Simulation summary

Formula	Symmetry	Theory	Volume [Å³ per atom]	observed
Mg2Hf3N5	R-3m	r²SCAN	11	-
Mo2P4O15	P21	r²SCAN+U	14	-
Fe2Pd3	Cmcm	r²SCAN	14	-
Mg2SiO4	R-3	r²SCAN	12	Mg2SiO4 (Pnma): volume 10.37 Å³/atom (diffraction)
SrNb2N4	P21/c	HSE06	17	-
HfTi2B6	P6/mmm	r²SCAN	9	-
Ni3In2Ga	P-6m2	PBEsol	16	-
Mg2Pt3O8	P63mc	HSE06	11	-